DFT-LDA run on TaCuCo4 (F-43m, #216) finished: density of states within about 0.2 eV of the Fermi energy = 1.453 states/eV per atom, spin polarization around the Fermi energy = -50.46 %, highest spin magnetic moment among all atomic sites = 0.672 μB
SG4 run on TaW5 (P-3m1, #164) finished: cell volume per atom = 16 A^3/atom
r2SCAN meta-GGA run on ordered In0.5Ga0.5As (Cm, #8), at the lattice parameters of InGaSb2 finished: mean distance to the closest neighbouring atom = 2.694 Å, mean As-site bond distance (CN = 4) = 2.750 Å
LDA+SOC run on Fe5Ni (P4/mmm, #123) (remark: not the ground state) finished: total magnetic moment per atom = 2.1 Bohr magnetons per atom
PBEsol+DMFT run on HfZrTiN3 (C2, #5) finished: largest lasting magnetic moment of any d shell in the paramagnetic regime = 0.165 μB, maximum instantaneous local moment of a d shell = 1.454 μB, quasiparticle mass renormalization = 1.155
DFT (PBEsol) run on HfZrTi2Si4 (Pm, #6) finished: Θ_D (elastic) = 532.2 K
DFT (PBEsol) run on wurtzite GaP (P63mc), +1.6% uniaxial strain along [11-20], other dimensions held finished: calculated minimum direct energy gap = 1.128 eV [measured: GaP (P63mc): band gap 2.19 eV (nanostructure, film, 10 K, photoluminescence excitation)]
r2SCAN meta-GGA run on SrMgIn4Pd2 (Immm, #71) (remark: without LO-TO splitting) finished: highest Γ-point phonon frequency = 332 cm⁻¹
HSE06 hybrid DFT run on NbRuCo2 (P4/mmm, #123) finished: density of states within about 0.2 eV of the Fermi energy = 0.545 states/eV per atom, Fermi velocity averaged over the Fermi surface = 5.085 10⁵ m/s
r2SCAN meta-GGA run on wolframite-type GaNbO4 finished: mean Ga-site bond distance (CN = 6) = 1.989 Å
PET-OMAD-S (machine-learned potential) run on Sc2InAlN4 (Cmmm, #65) finished: Hill shear modulus = 132.6 GPa, Young's modulus E in the Hill approximation = 326.5 GPa, Poisson's ratio (Voigt–Reuss–Hill average) = 0.231, polycrystalline longitudinal sound velocity = 8.295 km s⁻¹, transverse acoustic velocity v_T in polycrystalline form = 4.904 km s⁻¹, Θ_D (elastic) = 731.0 K
PBEsol on HSE06 bands + SOC run on half-Heusler TiPtGe (F-43m), -3% biaxial strain in the (110) plane finished: μ_h (300 K, directional average) = 160.9 cm²/Vs, average μ_h in the strain plane at 300 K = 209.6 cm²/Vs, out-of-plane hole mobility at 300 K (normal to the strain plane) = 63.53 cm²/Vs
PET-MAD-S 1.6+D3(BJ) (machine-learned potential) run on Ag2CdGeSe3S (Cm) finished: formation energy = -0.4 eV per atom
HSE06 hybrid DFT run on Nb2TiSiC4 (P3m1, #156), +1.5% shear, axes [1-100] and [0001] (remark: doubtful: the k-mesh, or the interpolation on it, may be too coarse) finished: density of states within about 0.2 eV of the Fermi energy = 0.327 states/eV per atom
PBEsol+DMFT run on SrMoIr (P4/nmm, #129) finished: largest lasting magnetic moment of any d shell in the paramagnetic regime = 0.178 μB, maximum instantaneous local moment of a d shell = 1.785 μB, quasiparticle mass renormalization = 1.100
r2SCAN meta-GGA run on BaZn2GaSi (I4mm, #107) finished: formation energy = -0.4 eV per atom